Task: estimate the LDA result for NbSi4Ti2W (space group #25).
Answer: density of states within about 0.2 eV of the Fermi energy 0.546 states/eV per atom

Q: What does TM give for RhSbV (space group #216) (pressure: 7.5 GPa)?
A: The density of states within about 0.2 eV of the Fermi energy is 0.778 states/eV per atom, the average electron speed at the Fermi level is 1.841 10⁵ m/s, the spin polarization around the Fermi energy is 99.87 % and the maximum atom-resolved spin moment is 1.075 μ_B.

Task: estimate the r²SCAN result for Ni3Sn4 (space group #12) (pressure: 10 GPa).
Answer: density of states within about 0.2 eV of the Fermi energy 0.353 states/eV per atom

Task: estimate the MN15-L result for Cr3MoNb2 (space group #166) (biaxially strained by +1% in the (0001) plane, cell otherwise fixed).
Answer: density of states within about 0.2 eV of the Fermi energy 1.159 states/eV per atom

Q: What does HSE give for IrV (space group #63)?
A: The density of states within about 0.2 eV of the Fermi energy is 0.141 states/eV per atom.

Task: estimate the r²SCAN result for BaSi3Zn (space group #107) (using the BaZnAl3 cell parameters).
Answer: density of states within about 0.2 eV of the Fermi energy 0.407 states/eV per atom, direction-averaged ω_p 5.767 eV, unscreened plasma energy in the basal plane 6.933 eV, product of resistivity and electron mean free path, averaged over directions 13.97 10⁻¹⁶ Ω m² and (ρλ)_ab 9.923 10⁻¹⁶ Ω m²

Task: estimate the HSE result for Al2HfV (space group #139).
Answer: density of states within about 0.2 eV of the Fermi energy 0.410 states/eV per atom and average electron speed at the Fermi level 5.115 10⁵ m/s

Task: estimate the r²SCAN result for HgPbSn2Te4 (space group P2/m) (remark: doubtful).
Answer: density of states within about 0.2 eV of the Fermi energy 0.304 states/eV per atom

Task: estimate the optB86b-vdW result for CNVW3 (space group #44) (under biaxial strain of +3% in the (010) plane).
Answer: density of states within about 0.2 eV of the Fermi energy 0.440 states/eV per atom

Q: What does GGA-PBEsol give for PtWZr6 (space group #139) (pressure: 4.5 GPa)?
A: The density of states within about 0.2 eV of the Fermi energy is 1.036 states/eV per atom.

Q: What does PBEsol+D3(BJ) give for Al4N3Sb (space group #25) (using the Al4N3As cell parameters)?
A: The density of states within about 0.2 eV of the Fermi energy is 0.120 states/eV per atom.

Task: estimate the GGA-PBEsol result for O2ScTa (space group #160).
Answer: density of states within about 0.2 eV of the Fermi energy 0.316 states/eV per atom, average electron speed at the Fermi level 3.310 10⁵ m/s, direction-averaged ω_p 2.830 eV, unscreened plasma energy in the basal plane 3.272 eV, c-axis unscreened plasma energy 1.619 eV and product of resistivity and electron mean free path, averaged over directions 22.32 10⁻¹⁶ Ω m²

Q: What does HSE give for C2NbTi (space group #166)?
A: The density of states within about 0.2 eV of the Fermi energy is 0.263 states/eV per atom and the average electron speed at the Fermi level is 7.524 10⁵ m/s.

Q: What does HSEsol give for MgPd2Cd3 (space group P6/mmm) (on the lattice of MgPd2Zn3)?
A: The density of states within about 0.2 eV of the Fermi energy is 0.303 states/eV per atom.

Q: What does HSE12s give for In7Sn2 (space group P-31m) (+0.8% biaxial strain in the (11-20) plane) (remark: doubtful)?
A: The density of states within about 0.2 eV of the Fermi energy is 0.416 states/eV per atom.

Task: estimate the HSEsol result for LaPtSi (space group #109).
Answer: density of states within about 0.2 eV of the Fermi energy 0.482 states/eV per atom

Task: estimate the MS0 result for C3Nb3Zr (space group #160).
Answer: density of states within about 0.2 eV of the Fermi energy 0.507 states/eV per atom

Q: What does LDA+SOC give for CoFe3Ni2 (space group #123)?
A: The density of states within about 0.2 eV of the Fermi energy is 1.289 states/eV per atom, the maximum atom-resolved spin moment is 2.394 μ_B and the maximum absolute m_orb over all atomic sites is 0.054 μ_B.

Q: What does AM05 give for CeCuGe (space group #194) (under biaxial strain of +0.8% in the (0001) plane)?
A: The density of states within about 0.2 eV of the Fermi energy is 2.798 states/eV per atom, the spin polarization around the Fermi energy is 72.39 %, the maximum atom-resolved spin moment is 0.653 μ_B, the ΔE vs. the undeformed cell is 0.911 meV/atom and the average in-plane stress (σ_xx + σ_yy)/2 (tensile > 0) is 0.988 GPa.
As measured, unstrained CeCuGe (P63/mmc) has an ordered moment of 1.11 μB (for Ce, 1.5 K, neutron powder diffraction).

Q: What does r²SCAN give for Ir2ZnAl (space group Fm-3m)?
A: The density of states within about 0.2 eV of the Fermi energy is 0.230 states/eV per atom, the average electron speed at the Fermi level is 10.42 10⁵ m/s, the direction-averaged ω_p is 7.058 eV and the product of resistivity and electron mean free path, averaged over directions is 10.71 10⁻¹⁶ Ω m².

Q: What does GGA-PBEsol give for TaCu2In (space group Fm-3m) (on the lattice of TaOs2In)?
A: The density of states within about 0.2 eV of the Fermi energy is 0.519 states/eV per atom and the average electron speed at the Fermi level is 3.469 10⁵ m/s.

Q: What does r²SCAN give for Si2TiV2 (space group #127)?
A: The density of states within about 0.2 eV of the Fermi energy is 0.330 states/eV per atom.

Task: estimate the r²SCAN result for Au2CaSn2 (space group #11) (remark: doubtful).
Answer: density of states within about 0.2 eV of the Fermi energy 0.290 states/eV per atom

Task: estimate the LDA result for ScAuPtZn (space group F-43m).
Answer: density of states within about 0.2 eV of the Fermi energy 0.427 states/eV per atom and average electron speed at the Fermi level 7.893 10⁵ m/s